DFT results

r2SCAN+rVV10 gives AsSb [P4/mmm] a volume of 24.6 Å³ per atom. As measured, AsSb (R-3m) has a volume of 25.35 Å³/atom (diffraction). PBEsol predicts that MgZnGe2O6 [R3] (-0.8% uniaxial strain along [11-20]) has a volume of 9.9 Å³ per atom. PBEsol gives Hf4Zr2CN5 [Cm] a volume of 11.7 Å³ per atom. PET-OMAD-S (machine-learned potential) gives A15 Nb3Pb [Pm-3n] a volume of 18.7 Å³ per atom. In experiments on it, the volume is 18.30 Å³/atom (diffraction). PBE+D3 gives InAl2Sb3 [P3m1] (under uniaxial strain of +1% in the [0001] direction) a volume of 32.0 Å³ per atom. rev-vdW-DF2 gives CsRbBiTlCl6 [F-43m] a volume of 37.3 Å³ per atom. LDA predicts that ordered W0.25Mo0.75O3 [Pm] has a volume of 11.9 Å³ per atom. PBEsol predicts that Mn6O [P-31m] (+0.5% uniaxial strain along [0001]) has a volume of 9.8 Å³ per atom. PBEsol gives Ti4Hf4CN7 [Amm2] (at 10 GPa) a volume of 10.2 Å³ per atom. PBE predicts that LuFe2Co2Pb2 [Pnnm] has a volume of 18.2 Å³ per atom. PET-OMat-S (machine-learned potential) predicts that CuInC2O6 [R-3] (under 4.5 GPa pressure) has a volume of 10.3 Å³ per atom. MACE-MPA-0 (machine-learned potential) predicts that MnCoB2 [Pmn21] (under uniaxial strain of +1.6% in the [100] direction) has a volume of 7.8 Å³ per atom. LAK gives ordered PbS0.6Te0.4 [I4/mmm] ((110) plane strained biaxially by +1.5%) a volume of 32.9 Å³ per atom. WC gives Nb a volume of 17.6 Å³ per atom. Measurements on it find a volume of 18.07 Å³/atom (diffraction). PBEsol gives sc As a volume of 19.6 Å³ per atom. When As (R-3m) is measured, the volume is 21.33 Å³/atom (78 K, diffraction). r2SCAN predicts that NiCu [C2/m] has a volume of 10.9 Å³ per atom. PBE predicts that MgHg3Zn2S6 [P3m1] (-0.75% uniaxial strain along [0001]) has a volume of 23.9 Å³ per atom. PET-OMat-S (machine-learned potential) gives Si6GeSn5 [Cm] a volume of 28.7 Å³ per atom. PBEsol predicts that Ti3Ni3Al2 [Pm] has a volume of 13.3 Å³ per atom. SevenNet-0 (machine-learned potential) predicts that fcc Ru has a volume of 13.9 Å³ per atom. In the lab, Ru (P63/mmc) shows a volume of 13.57 Å³/atom (diffraction). rigid-ion Morse (force field) predicts that Ba2SnTiO6 [P4/mmm] (at 4 GPa) has a volume of 13.1 Å³ per atom. PBEsol predicts that NdRh3C [Pm-3m] has a volume of 14.2 Å³ per atom. PBE gives θ-Al2O3 ((001) plane strained biaxially by -0.8%) a volume of 9.5 Å³ per atom. Experiment gives unstrained Al2O3 (C2/m) a volume of 9.37 Å³/atom (diffraction). MACE-MPA-0+D3(BJ) (machine-learned potential) predicts that NbS2Cl2 [C2/m] has a volume of 21.7 Å³ per atom. When it is measured, the volume is 21.75 Å³/atom (diffraction).